Simulation summary

We ran r²SCAN+rVV10 on InAlS2 (Ima2) and found that its volume per atom is 23 Å^3/atom.
We ran DFT-PBEsol on Nb3TiC2P2 (P3m1) and found that its volume per atom is 13 Å^3/atom.
We ran PET-OMat-S (machine-learned potential) on Zn2Hg2S3Te (P4mm) and found that its volume per atom is 23 Å^3/atom.
When Cu2AgFrS2 (C2/c) (P-1-ordered) is calculated with DFT-r2SCAN, the volume per atom is 30 Å^3/atom.
Experimentally, Ba3SiI2 (Fddd) has a volume of 43.50 Å³/atom (diffraction). We ran DFT-PBEsol on Ba3SiI2 (Immm) and found that its volume per atom is 41 Å^3/atom.
When Ga3P2As (Immm) is calculated with SevenNet-l3i5 (machine-learned potential), the volume per atom is 18 Å^3/atom.
When B2 AlIr (pressurized to 4 GPa) is calculated with MACE-MPA-0 (machine-learned potential), the volume per atom is 13 Å^3/atom.
When TiBaSe3 (P4mm) is calculated with DFT-HSE06, the volume per atom is 26 Å^3/atom.
We ran DFT-PBEsol on In3HfTi12 (Imm2) (pressurized to 1.5 GPa) and found that its volume per atom is 17 Å^3/atom.
When Al4CuNi4Ir (Cm) (biaxially strained by +3% in the (100) plane) is calculated with DFT-PBEsol, the volume per atom is 12 Å^3/atom.
When ZnHg5Se5Te (P3) is calculated with DFT-r2SCAN, the volume per atom is 29 Å^3/atom.
When Ag2Li2TiS4 (I-42m) is calculated with PET-OMat-S (machine-learned potential), the volume per atom is 21 Å^3/atom.